{"formula": "Al6 N2 P3 Sb1", "sg": "Pm", "xc": "r2SCAN meta-GGA", "electronic density of states near the Fermi level (within about 0.4 eV) [states/eV per atom]": 0.077}
{"formula": "Co1 Fe2", "sg": "I4/mmm", "xc": "MACE-MPA-0 (machine-learned potential)", "average volume per atom [Å³/atom]": 11.7}
{"formula": "MgNi2Sb", "sg": "Fm-3m", "xc": "DFT (PBEsol)", "average volume per atom [Å³/atom]": 14.2, "lab value": "volume 13.84 Å³/atom (diffraction)"}
{"formula": "Au1 Ba1 Zn1", "sg": "Cmcm", "xc": "r²SCAN+SOC", "remark": "doubtful: it includes the strain energy of another functional's geometry", "formation energy from the elements [eV per atom]": -0.60}
{"formula": "Ba4 Bi1 O6", "sg": "R-3c", "case": "under biaxial strain of +1.2% in the (10-10) plane", "xc": "r2SCAN meta-GGA", "electronic density of states near the Fermi level (within about 0.4 eV) [states/eV per atom]": 0.235, "strain energy Es [meV per atom]": 2.377, "average in-plane stress (σxx + σyy)/2 (tensile > 0) [GPa]": 1.601}
{"formula": "Fe1 Mn2 S4", "sg": "C2/m", "xc": "DFT (PBEsol)", "avg. NN distance at the Mn site (6 neighbors) [Å]": 2.285}
{"formula": "O2 S1 Se1 Te2", "sg": "Pm", "xc": "SevenNet-l3i5+D3(BJ) (machine-learned potential)", "remark": "doubtful: it relaxed to a cell whose proportions differ from the given one's by over 8%", "average volume per atom [Å³/atom]": 17.8}
{"formula": "Ge1 Li1 Lu1 Ni1", "sg": "F-43m", "xc": "DFT (PBEsol)", "harmonic mean of the directional hole effective masses [m₀]": 0.297, "Hill shear modulus [GPa]": 60.89, "Young's modulus E in the Hill approximation [GPa]": 153.2, "elastic modulus C11 [GPa]": 172.2, "elastic modulus C12 [GPa]": 72.16}
{"formula": "Ba2 Pb1 S4 Sr1", "sg": "P2/m", "xc": "DFT (PBEsol)", "remark": "doubtful", "electron band mass [m₀]": 0.46}
{"formula": "cadmium pyrotantalate (Cd2Ta2O7)", "sg": "C2/m", "xc": "HSE06 hybrid DFT", "average volume per atom [Å³/atom]": 15.7, "lab value": "Cd2Ta2O7 (Fd-3m): volume 12.71 Å³/atom (diffraction)"}
{"formula": "Al4 O12 Sc1 Y3", "sg": "Pm", "xc": "HSE06 hybrid DFT", "computed minimum direct band gap [eV]": 6.767, "Hill shear modulus [GPa]": 124.7, "Young's modulus E in the Hill approximation [GPa]": 313.5, "ν (Hill average)": 0.257, "longitudinal sound velocity vl (polycrystalline) [km s⁻¹]": 8.635, "transverse wave speed cT in a polycrystalline solid [km s⁻¹]": 4.939}
{"formula": "Cu1 Hg2 Sc1 Se4", "sg": "Cm", "xc": "DFT (PBEsol)", "remark": "doubtful: the gap is so narrow that the bands may be crossed or inverted", "computed band gap [eV]": 0.09}